Q: What does HSE06+D3 give for CBrN in Pmmn (remark: doubtful)?
A: The harmonic average of the effective mass of holes over crystal directions is 1.930 m_e.

Task: estimate the GGA-PBEsol result for KMgIrCl6 in P312, No. 149 (remark: doubtful).
Answer: m_e* 3.92 m_e

Q: What does DD-RSH-CAM give for WSSe in P3m1 (P3m1 order with 20% unlike pairs)?
A: The calculated band gap is 1.4 eV.
In experiments on WSSe (R3m), the optical gap is 1.77 eV (film, 1 layer, 295 K, micro-photoluminescence peak).

Task: estimate the HSE result for MgZnSi2O6 in P3m1, No. 156 (remark: doubtful: it includes the strain energy of another functional's geometry).
Answer: formation energy per atom -2.1 eV/atom

Task: estimate the r²SCAN result for In4N2AsSb in P-4m2, No. 115 (uniaxial [100] strain of +1.5%).
Answer: calculated band gap 0.0 eV

Q: What does PBEsol+DMFT give for Mn2CoPt2Ni in P4mm (remark: not the ground state)?
A: The largest lasting magnetic moment of any d shell in the paramagnetic regime is 3.927 Bohr magnetons and the maximum equal-time d-shell moment is 4.032 Bohr magnetons.

Q: What does EAM (force field) give for Fe3Cu5 in P2/m, No. 10 (under an applied pressure of 4 GPa)?
A: The volume is 12 A^3/atom.

Q: What does GGA-PBEsol give for YbPt5 in Cm, No. 8 ((001) in-plane biaxial strain of +2%)?
A: The longest Pt–X distance (X = first-shell neighbor) is 3.353 Å and the strain perpendicular to the (001) plane is -1.770 %.

Q: What does LAK give for LaCu3P2 in P-3m1, No. 164?
A: The N(E) within ~0.2 eV of E_F is 0.062 states/eV per atom.

Task: estimate the GGA-PBEsol result for wurtzite InN in P63mc (+2.25% biaxial strain in the (0001) plane, other dimensions held) (remark: without LO-TO splitting).
Answer: highest optical phonon frequency at Γ 528 1/cm
As measured, InN (F-43m) has a highest zone-centre phonon of 457 cm⁻¹ (film, Raman scattering).

Q: What does HISS+SOC give for ordered ScP0.5Sb0.5 in P6_3/mmc, No. 194?
A: The volume is 22 A^3/atom.

Task: estimate the GGA-PBEsol result for FeCoNi4Zn2C2 in I4/mmm, No. 139.
Answer: volume 10 A^3/atom

Q: What does rev-vdW-DF2 give for CaClI in C2/m?
A: The formation energy per atom is -2.3 eV/atom.

Q: What does MACE-MPA-0 (machine-learned potential) give for La3Fe2Ge4 in C2/m, No. 12?
A: The formation energy per atom is -0.6 eV/atom.

Task: estimate the GGA-PBEsol result for rock-salt ZnS in Fm-3m, No. 225.
Answer: N(E) within ~0.2 eV of E_F 0.240 states/eV per atom and average Fermi velocity 3.665 10⁵ m/s

Q: What does MACE-MPA-0 (machine-learned potential) give for BaPd2Te4 in P2_1/m, No. 11?
A: The formation energy per atom is -0.7 eV/atom.